First-principles data

r2SCAN gives KBiTiO4 (space group P21/c) a ⟨V_Bader⟩(K) of 18.6 Å³, a ⟨V_Bader⟩(Bi) of 18.5 Å³, a ⟨V_Bader⟩(Ti) of 7.3 Å³ and a ⟨V_Bader⟩(O) of 14.3 Å³.
r2SCAN predicts that LaMg9Pd3 (space group C2/m) has a ⟨V_Bader⟩(La) of 27.3 Å³, a ⟨V_Bader⟩(Mg) of 10.9 Å³ and a ⟨V_Bader⟩(Pd) of 47.0 Å³.
HSE06 predicts that RbMnBr4 (space group C2/c) has a calculated electronic band gap of 0.7 eV.
r2SCAN gives Sr3Ag2Sn4 (space group C2/m) a reflection dip wavelength λ_dip of 660 nm and a reflectance R(λ_dip) of 41 %.
r2SCAN predicts that La3Ni2P2N3 (space group I4/mmm) has an imaginary part of the dielectric constant due to interband transitions at 3 eV of 8.0 and an imaginary part of the dielectric constant due to interband transitions at 5 eV of 5.3.
r2SCAN+U+rVV10 gives FeBr2 (space group Ibam) a magnetic moment per atom of 0.0 μB per atom. Measurements on FeBr2 (P-3m1) find a saturation moment per atom of 1.416 μB (in a saturating field, 4.2 K, magnetization above the metamagnetic transition at 3.15 T).
r2SCAN+rVV10 gives BaGaBi2 (space group P4/mmm) a ⟨V_Bader⟩(Ba) of 26.2 Å³, a ⟨V_Bader⟩(Ga) of 26.3 Å³ and a ⟨V_Bader⟩(Bi) of 36.1 Å³.
r2SCAN predicts that FeCo (space group Cm) has a volume of 11 Å³/atom. When FeCo (Pm-3m) is measured, the volume is 11.66 Å³/atom (diffraction).
r2SCAN+rVV10 predicts that LiPb2BrCl4 (space group C2/m) has a Br-site Vzz of -21.2 ×10²¹ V/m², a Br quadrupolar asymmetry parameter ηQ of 0.28, a magnitude of e²qQ/h at the Br site of 158 MHz and a highest pure quadrupole resonance frequency of bromine of 80.1 MHz.
r2SCAN predicts that Ag2C2O5 (space group P1) has an elastic constant C24 of -8.4 GPa, an elastic constant C25 of -14.7 GPa, an elastic constant C26 of -14.0 GPa, an elastic constant C34 of -10.2 GPa, an elastic constant C35 of -19.0 GPa and an elastic constant C36 of -5.7 GPa.
r2SCAN+U gives CaCrO(AsO4) (space group C2/c) an effective mass of electrons at an angle of 8° to the normal of the (100) plane of 1.4 m_e, a me* along b of 1.9 m_e and an electron effective mass me* at 8° from c of 4.9 m_e.
r2SCAN gives Ni3Sn4 (space group R-3m) a real dielectric function ε1(633 nm) of 2.2 and an Im(ε) at 633 nm of 22.
r2SCAN predicts that Ca5MgCu (space group P4/mmm) has a C_abs/V of a small sphere in water (400–700 nm) of 61 μm²/μm³ and a C_abs/V of a small sphere in water (700–1350 nm) of 4.9 μm²/μm³.
r2SCAN predicts that KBaSbO4 (space group I4mm) has a density of states effective mass for electrons of 0.56 m_e, an effective DOS Nc (T = 300 K) of 1.1e+19 cm^-3, an energy separation between the two lowest conduction bands of 2.31 eV, a hole effective mass mh* of 3.4 m_e, a DOS effective mass m*_DOS (holes) of 5.0 m_e and a NV (300 K) of 2.8e+20 cm^-3.
r2SCAN+rVV10 gives Mg2GeSe4 (space group I-42m) a Ge 4s PDOS per atom integrated over occupied states of 1.3, a VBM-referenced center of mass of the occupied Ge 4s partial DOS of -9.14 eV, a Ge 4p PDOS per atom integrated over occupied states of 2.3, a Se 4p PDOS per atom integrated over occupied states of 4.9 and a VBM-referenced center of mass of the occupied Se 4p partial DOS of -1.71 eV.
r2SCAN gives BaAg2SnF8 (space group P2/m) an Ag-site Vzz of 10.6 ×10²¹ V/m², an Ag quadrupolar asymmetry parameter ηQ of 0.21, a Ba-site Vzz of -15.3 ×10²¹ V/m², a Ba quadrupolar asymmetry parameter ηQ of 0.52, a magnitude of e²qQ/h at the Ba site of 87.3 MHz and a highest pure quadrupole resonance frequency of barium of 45.6 MHz.
r2SCAN+U gives Mn2P2O7 (space group P21/c) a Mn 3d PDOS per atom integrated over occupied states of 5.2, a VBM-referenced center of mass of the occupied Mn 3d partial DOS of -2.27 eV, a P 3p PDOS per atom integrated over occupied states of 0.9, a VBM-referenced center of mass of the occupied P 3p partial DOS of -6.45 eV, an O 2p PDOS per atom integrated over occupied states of 4.9 and a VBM-referenced center of mass of the occupied O 2p partial DOS of -4.32 eV.
r2SCAN predicts that SrMgIn2Ga (space group I-4m2) has a ⟨V_Bader⟩(Sr) of 21.6 Å³, a ⟨V_Bader⟩(Mg) of 8.3 Å³, a ⟨V_Bader⟩(In) of 36.8 Å³ and a ⟨V_Bader⟩(Ga) of 27.3 Å³.
r2SCAN gives PbMgOsO6 (space group P312) a reflection dip wavelength λ_dip of 580 nm and a reflectance R(λ_dip) of 26 %.
r2SCAN predicts that Rh6SiB2 (space group Immm) has a Rh 4d PDOS per atom integrated over occupied states of 8.2, a barycentre of the filled part of the Rh 4d band referenced to the Fermi energy of -3.15 eV, a Si 3p PDOS per atom integrated over occupied states of 2.6, a barycentre of the filled part of the Si 3p band referenced to the Fermi energy of -5.02 eV, a B 2p PDOS per atom integrated over occupied states of 2.4 and a barycentre of the filled part of the B 2p band referenced to the Fermi energy of -5.41 eV.
r2SCAN shifted to the HSE06 gap gives BaPr2In2O7 (space group P42/mnm) a refractive index at 589 nm (E ⊥ c) of 2.05 and a refractive index n in the crystallographic c direction at λ = 589 nm of 2.07.
r2SCAN predicts that Ba2GaHP4O14 (space group P-1) has a ⟨V_Bader⟩(Ba) of 24.4 Å³, a ⟨V_Bader⟩(Ga) of 6.7 Å³, a ⟨V_Bader⟩(H) of 1.1 Å³, a ⟨V_Bader⟩(P) of 2.8 Å³ and a ⟨V_Bader⟩(O) of 15.0 Å³.
r2SCAN+rVV10 gives Y4PTe3 (space group I4/mmm) a bandwidth of hyperbolic dispersion of 0.09 eV and an avg. Im ε_inter for λ from 800 to 2500 nm of 13.
r2SCAN+U predicts that Ca2ZrVO6 (space group P21/c) has a ⟨q_Bader⟩(Ca) of 1.60 e, a ⟨q_Bader⟩(Zr) of 2.61 e, a ⟨q_Bader⟩(V) of 2.25 e and a ⟨q_Bader⟩(O) of -1.34 e.